DFT-PBE gives vanadium disulfide (space group #122) a theoretical bandgap energy of 0.00 eV.

revPBE gives Fe₄MnPtPd₂ (space group #47) (2/2 SL) a theoretical bandgap energy of 0.00 eV.

DFT (LDA) predicts that SrMnO3 (space group P63/mmc) has a theoretical bandgap energy of 0.00 eV. As measured, SrMnO3 (4H hexagonal perovskite, P63/mmc) has a band gap of 2.5 eV (film, UV-Vis transmission).

PBE+D3(BJ) predicts that GeCAs₂O (space group #9) has a theoretical bandgap energy of 0.70 eV.

DFT-PBE gives Ba2SnPbAs2I2 (space group Pmm2) (1 + 1 superlattice) a theoretical bandgap energy of 0.00 eV.

HSE03 predicts that a 2D form of GeSSe (bilayer, one layer rotated by 180°, Se directly above S) (remark: doubtful: the step to a band edge, which was taken from another method's bands, may not hold here) has a theoretical bandgap energy of 0.21 eV.

r²SCAN+D3(BJ) predicts that orthorhombic silicon disulfide has a theoretical bandgap energy of 3.14 eV.

PBE+D3(BJ) predicts that a 2D form of gallium selenide (180°-twisted bilayer, Se-on-Se stacking) has a theoretical bandgap energy of 1.67 eV.

PBE0 gives Sc₄AlGaN₆ (space group #123) (1/1 SL) a theoretical bandgap energy of 2.06 eV.

WC predicts that MoWB₈ (space group #47) (1/1 SL) has a theoretical bandgap energy of 0.00 eV.

DFT-PBEsol predicts that Rb₂Li₂SeS (space group #11) (2/2 SL) has a theoretical bandgap energy of 2.57 eV.

DFT-PBEsol predicts that Tl₂Ga₂SSe₃ (space group #156) (remark: doubtful: the gap is so narrow that the bands may be crossed or inverted) has a theoretical bandgap energy of 0.12 eV.

vdW-DF-C09 gives a sheet of PtO2 (two layers, parallel, O over O) a theoretical bandgap energy of 1.51 eV.

GW (G0W0 from PBE) gives InAlN₂ (space group #156) a theoretical bandgap energy of 1.90 eV. In experiments on Al0.5In0.5N (alloy, wurtzite, P63mc), the optical gap is 2.56 eV (film, sputtered on sapphire, degenerate n-type 10^20-10^21 cm-3, Burstein-Moss shifted).

GW (G0W0 from PBEsol) gives Al2GaP2As (space group Imm2) a theoretical bandgap energy of 2.08 eV.

DFT-PBE predicts that CuAu-ordered InGaSb₂ (space group #115) (1/1 SL) has a theoretical bandgap energy of 0.00 eV. In experiments on Ga0.5In0.5Sb (alloy, F-43m), the band gap is 0.34 eV.